First-principles data

When the (110) surface of CsCl-type LiAg (space group Pm-3m) (6.7 Å film) is calculated with r²SCAN, the theoretical bandgap is 0.00 eV.
In the lab, bulk SiO2 (quartz, P3121) shows a band gap of 9.0 eV (approximate). When a (0001)-oriented alpha-quartz SiO2 surface (space group P3_221) (slab thickness = 7.3 Å) is calculated with HSE06@PBE, the theoretical bandgap is 5.53 eV.
When a (100)-oriented In3P2Sb surface (space group I-4m2) (slab thickness = 8.6 Å) is calculated with HSE06, the theoretical bandgap is 1.39 eV.
In the lab, bulk In0.5Ga0.5Sb (alloy, F-43m) shows a band gap of 0.34 eV. When a (11-20)-oriented ordered In0.5Ga0.5Sb surface (space group P3m1) (slab thickness = 9.1 Å) is calculated with PBEsol+D3, the theoretical bandgap is 0.93 eV.
We ran HSE06@PBE on ZrGeHf4O12 (space group I222) and found that its theoretical bandgap is 6.12 eV.
We ran HSE06@PBE on ZrPtSi (space group F-43m) and found that its theoretical bandgap is 1.53 eV.
We ran GGA-PBEsol on ScAlO3 (space group R32) and found that its theoretical bandgap is 4.40 eV.
Experiment gives bulk InGaO3 (β-Ga2O3 type, C2/m) a band gap of 3.3 eV (approximate). When a (10-10)-oriented hexagonal InGaO3 surface (slab thickness = 11.5 Å) is calculated with HSE06@PBE, the theoretical bandgap is 2.57 eV.
When beta-Ge3N4 (space group P6_3/m) is calculated with GGA-PBE, the theoretical bandgap is 1.75 eV.
When ordered BaAg2Hf0.5Zr0.5O4 (space group P-1) is calculated with GGA-PBEsol, the theoretical bandgap is 2.05 eV.
Experimentally, MoSSe (P3m1) has a band gap of 1.96 eV (film, 1 layer, 13 K, scanning tunnelling spectroscopy). When a 2D form of bulk Janus 3R-MoSSe (layer count 1) is calculated with optB86b-vdW, the theoretical bandgap is 1.68 eV.
When a sheet of GeBi2I2 (space group R-3m) (1 layer) is calculated with LDA, the theoretical bandgap is 0.00 eV.
When a (001)-oriented ordered Ge0.5Si0.5O2 surface (space group P2_1/c) (slab thickness = 9.4 Å) is calculated with r²SCAN, the theoretical bandgap is 3.22 eV.
Experimentally, bulk WP (Pnma) has a band gap of 0 eV (a metal, no gap). We ran GGA-PBEsol on a (100)-oriented MnP-type WP surface (space group Pnma) (slab thickness = 8.5 Å) and found that its theoretical bandgap is 0.00 eV.
In experiments on Si0.5Ge0.5 (alloy, amorphous), the optical gap is 1.45 eV (film, hydrogenated a-Si,Ge:H, about 50 at.% Ge, glow discharge, Tauc plot). When ordered Si0.5Ge0.5 (space group P6_3mc) is calculated with HSE06@PBE, the theoretical bandgap is 0.93 eV.
In experiments on bulk CdSe (wurtzite, P63mc), the band gap is 1.73 eV. We ran GGA-PBEsol on a (11-20)-oriented wurtzite CdSe surface (space group P6_3mc) (slab thickness = 4.3 Å) and found that its theoretical bandgap is 2.15 eV.
We ran PBE0@PBE on a (11-20)-oriented AlBAs2 surface (space group R3m) (slab thickness = 9.2 Å) and found that its theoretical bandgap is 1.60 eV.
We ran GGA-PBE on ordered HgTe0.75Se0.25 (space group P-43m) and found that its theoretical bandgap is 0.00 eV.
We ran PBE+D3(BJ) on the (11-20) surface of Na3Cl2Br (space group P-6m2) (4.0 Å film) and found that its theoretical bandgap is 4.78 eV.
When a (11-20)-oriented ordered Sn0.5Ge0.5Se0.5Te0.5 surface (space group R3m) (slab thickness = 4.2 Å) is calculated with GGA-PBEsol, the theoretical bandgap is 0.77 eV.
When a 2D form of Sb2SSeTe (space group R3m) (layer count 1) is calculated with PBE+D3, the theoretical bandgap is 0.99 eV.
When MgGe2O5 (space group P-1) is calculated with HSE06@PBE, the theoretical bandgap is 4.56 eV.
We ran r²SCAN on Li4H8O4I2BrCl (space group Pm) and found that its theoretical bandgap is 4.80 eV.
When the (11-20) surface of Al2PAs (space group R3m) (4.0 Å film) is calculated with PBE+D3, the theoretical bandgap is 2.15 eV.
When a (110)-oriented MnFePdNi surface (space group P4mm) (slab thickness = 3.8 Å) is calculated with PW91, the theoretical bandgap is 0.00 eV.
Experiment gives SnSSe (alloy, P-3m1) a band gap of 1.59 eV (nanostructure, diffuse reflectance). We ran HSE06@PBE on Janus SnSSe and found that its theoretical bandgap is 1.40 eV.
We ran HSE06 on a (100)-oriented film of IrPtSi2 (thickness: approx. 7 Å, indexing: ordered cell, substitution: Ru for outermost Ir) and found that its theoretical bandgap is 0.00 eV.
When a (110)-oriented ordered Si0.5Sn0.5 surface (space group F-43m) (H-terminated 8.6 Å slab) is calculated with GGA-PBE, the theoretical bandgap is 1.15 eV.
When ordered In0.4Ga0.2Al0.4P (space group R3m) is calculated with HSE06+D3(BJ), the theoretical bandgap is 2.02 eV.
Measurements on bulk ScC (Fm-3m) find a band gap of 0 eV (a metal, no gap). We ran rVV10 on a (001)-oriented rock-salt ScC surface (slab thickness = 13.9 Å) and found that its theoretical bandgap is 0.00 eV.
We ran HSE06 on Si2GeO6 (space group C222) and found that its theoretical bandgap is 6.55 eV.
When Sc3B5N8 (space group Cm) is calculated with r²SCAN, the theoretical bandgap is 2.14 eV.